| compound | space group | system | experimental value | method | result |
|---|---|---|---|---|---|
| AgCrSe2 | R3m | spins ferromagnetic | AgCrSe2 (R3m): a = 3.681, c = 21.21 Å (300 K, diffraction) | PBEsol | lattice parameter a 3.683 angstrom; c lattice constant 20.68 angstrom; crystallographic density Dx 6.518 g/cm³; mean nearest-neighbour distance 2.506 angstrom |
| cubic LaAlO3 | - | +1% biaxial strain in the (111) plane | unstrained LaAlO3 (Pm-3m): a = 3.812 Å (diffraction); unstrained LaAlO3 (pseudocubic perovskite, R-3c): density = 6.51 g/cm³ (single crystal, 298 K) | PBE | lattice parameter a 3.839 angstrom; crystallographic density Dx 6.278 g/cm³; mean nearest-neighbour distance 2.076 angstrom; d_min(La–first shell) 2.701 angstrom; longest La–neighbour distance in the first coordination sphere 2.728 angstrom; out-of-plane strain ε⊥ for the (111) orientation -0.468 % |
| Ge3Ga2Te6 | R3m | - | - | rev-vdW-DF2 | lattice parameter a 4.112 angstrom; c lattice constant 61.44 angstrom; crystallographic density Dx 6.218 g/cm³; mean nearest-neighbour distance 2.819 angstrom; d_min(Te–first shell) 2.798 angstrom; longest Te–neighbour distance in the first coordination sphere 2.974 angstrom |
| LiNbO3 | C2/m | +0.5% biaxial strain in the (001) plane | unstrained LiNbO3 (R3c): density = 4.6 g/cm³ | PBEsol | lattice parameter a 5.047 angstrom; cell length b 9.665 angstrom; c lattice constant 5.040 angstrom; crystallographic density Dx 4.079 g/cm³; mean nearest-neighbour distance 1.968 angstrom; d_min(O–first shell) 1.943 angstrom |
| GdRu3Pt3As4 | P-6m2 | - | - | PBE+U | lattice parameter a 7.292 angstrom; c lattice constant 3.954 angstrom |
| CuGaAsBr | I2_12_12_1 | -1.5% uniaxial strain along [100] | - | PBE | lattice parameter a 5.759 angstrom; cell length b 6.007 angstrom; c lattice constant 11.47 angstrom; crystallographic density Dx 4.822 g/cm³; mean nearest-neighbour distance 2.444 angstrom; d_min(Cu–first shell) 2.352 angstrom |
| Sc4CuAgAl2 | P4/mmm | -1% biaxial strain in the (001) plane | - | LDA | lattice parameter a 4.618 angstrom; c lattice constant 6.757 angstrom; crystallographic density Dx 4.670 g/cm³; mean nearest-neighbour distance 2.843 angstrom; d_min(Ag–first shell) 2.898 angstrom; longest Ag–neighbour distance in the first coordination sphere 2.898 angstrom |
| SrNb2C2 | P2/m | - | - | r²SCAN | lattice parameter a 5.033 angstrom; cell length b 3.269 angstrom; c lattice constant 5.804 angstrom; crystallographic density Dx 5.614 g/cm³; mean nearest-neighbour distance 2.217 angstrom; β (conventional cell) 112.9 degrees |
| Ba2SrTeO6 | R-3 | - | - | PBEsol | lattice parameter a 6.103 angstrom; c lattice constant 14.62 angstrom; crystallographic density Dx 6.191 g/cm³; mean nearest-neighbour distance 2.144 angstrom |
| ferroelectric LiTaO3 | R3c | -1.2% biaxial strain in the (0001) plane | unstrained LiTaO3 (R3c): density = 7.3 g/cm³; unstrained LiTaO3 (hexagonal, R3c): a = 5.15, c = 13.77 Å (single crystal) | PBEsol | lattice parameter a 5.078 angstrom; c lattice constant 13.88 angstrom; crystallographic density Dx 7.585 g/cm³; mean nearest-neighbour distance 1.930 angstrom; d_min(Li–first shell) 2.006 angstrom; longest Li–neighbour distance in the first coordination sphere 2.258 angstrom |
| Ti3Nb3Al2C4 | P3m1 | - | - | PBE | lattice parameter a 3.119 angstrom; c lattice constant 18.75 angstrom; crystallographic density Dx 5.512 g/cm³; mean nearest-neighbour distance 2.264 angstrom |
| GaAlN2 | P3m1 | -1.6% biaxial strain in the (0001) plane | - | r²SCAN | lattice parameter a 3.096 angstrom; c lattice constant 15.39 angstrom; crystallographic density Dx 4.861 g/cm³; mean nearest-neighbour distance 1.898 angstrom; d_min(Al–first shell) 1.885 angstrom; longest Al–neighbour distance in the first coordination sphere 1.890 angstrom |